Q: What does PET-OMat-S (machine-learned potential) give for Zr2TiC [P63/mmc] (-0.8% biaxial strain in the (0001) plane)?
A: The volume is 17 Å³ per atom.

Q: What does PBEsol give for WMn [Cmm2]?
A: The volume is 13 Å³ per atom.

Task: estimate the PBE+D3(BJ) result for NbO₂ [R3m] (8 GPa).
Answer: volume 11 Å³ per atom
Experimentally, NbO2 (I41/a) at ambient pressure has a volume of 11.68 Å³/atom (diffraction).

Task: estimate the PET-OMat-S (machine-learned potential) result for HgZn₂Sn [F4̄3m] (1 GPa).
Answer: volume 21 Å³ per atom

Task: estimate the PET-OMat-S (machine-learned potential) result for ZrGeO₄ [I4̄m2].
Answer: volume 13 Å³ per atom
Experiment gives ZrGeO4 (I41/a) a volume of 10.41 Å³/atom (diffraction).

Task: estimate the r2SCAN result for Ti₃CoSi₈ [Pm3̄m].
Answer: volume 16 Å³ per atom

Task: estimate the PBEsol result for ordered W₀.₇₅Mo₀.₂₅S₃ [P4].
Answer: volume 24 Å³ per atom

Task: estimate the PET-OMAD-S+D3(BJ) (machine-learned potential) result for 2H-WSSe [P63mc] (+2% biaxial strain in the (0001) plane).
Answer: volume 18 Å³ per atom

Q: What does PET-OMAD-S (machine-learned potential) give for InGaSeTe [Fmmm]?
A: The volume is 27 Å³ per atom.

Task: estimate the MACE-MPA-0 (machine-learned potential) result for PdNi₇Si₈ [Pm] ((010)-plane biaxial strain: +0.5%).
Answer: volume 12 Å³ per atom

Task: estimate the MACE-MPA-0 (machine-learned potential) result for NaBiTeSe [P3m1] (P3m1 order with 50% unlike pairs).
Answer: volume 38 Å³ per atom

Task: estimate the PBEsol result for Cd₃Pb₃S₅Se [P3m1].
Answer: volume 29 Å³ per atom

Q: What does PBE give for ordered ZnS₀.₅Se₀.₅ [P3m1]?
A: The volume is 22 Å³ per atom.

Task: estimate the r²SCAN+D4 result for chalcopyrite MgSiN₂ ((001)-plane biaxial strain: -1.2%).
Answer: volume 10 Å³ per atom

Task: estimate the revPBE result for TaPbSe2 [P-6m2].
Answer: volume 25 Å³ per atom
Measurements on TaPbSe2 (P-6m2) find a volume of 23.96 Å³/atom (diffraction).

Task: estimate the LDA result for In₂NAs [P4̄m2].
Answer: volume 21 Å³ per atom

Task: estimate the PW91 result for Si₄GeC₃ [P4̄3m] (under uniaxial strain of -2% in the [111] direction).
Answer: volume 13 Å³ per atom

Q: What does MACE-MPA-0 (machine-learned potential) give for In₂GeSiO₇ [Cm]?
A: The volume is 13 Å³ per atom.

Task: estimate the r2SCAN result for Sc₃Ga₅BAl₃N₁₂ [P31m].
Answer: volume 11 Å³ per atom

Q: What does PBE give for VO [I4/mmm] (4 GPa)?
A: The volume is 10 Å³ per atom.
Measurements on VO (Fm-3m) at ambient pressure find a volume of 8.57 Å³/atom (diffraction).

Q: What does PBE give for NiCu₄Zn₅ [P4/mmm] ((001)-plane biaxial strain: +0.8%)?
A: The volume is 13 Å³ per atom.

Q: What does r2SCAN give for InB₂AlN₄ [P4̄m2]?
A: The volume is 9 Å³ per atom.

Task: estimate the SevenNet-l3i5 (machine-learned potential) result for Ba₃Cr₂O₈ [R3̄m].
Answer: volume 16 Å³ per atom
Experiment gives it a volume of 15.74 Å³/atom (diffraction).

Task: estimate the PET-OMat-S (machine-learned potential) result for AgAl [R3̄m].
Answer: volume 17 Å³ per atom

Q: What does PBE give for LaPb₂TaO₆ [R3̄]?
A: The volume is 16 Å³ per atom.

Task: estimate the PET-OMat-S (machine-learned potential) result for ordered Ge₀.₇₅Si₀.₂₅ [P3m1].
Answer: volume 23 Å³ per atom

Task: estimate the PBEsol result for Zn₂GaIn₃O₈ [R3̄m] ((0001)-plane biaxial strain: -2.4%).
Answer: volume 12 Å³ per atom

Q: What does LDA give for ZrSi [Cmcm]?
A: The volume is 20 Å³ per atom.
Measurements on it find a volume of 17.49 Å³/atom (diffraction).

Task: estimate the PBE result for Hf₃O [R3̄c].
Answer: volume 17 Å³ per atom

Q: What does PBEsol give for CoTiNiAl [Pmmm]?
A: The volume is 12 Å³ per atom.

Task: estimate the r²SCAN+D3(BJ) result for AsSI [Pnma] ((001)-plane biaxial strain: +1%).
Answer: volume 28 Å³ per atom

Task: estimate the r2SCAN result for Hf₂ZrNbSi₄ [Pmmm] (12 GPa).
Answer: volume 16 Å³ per atom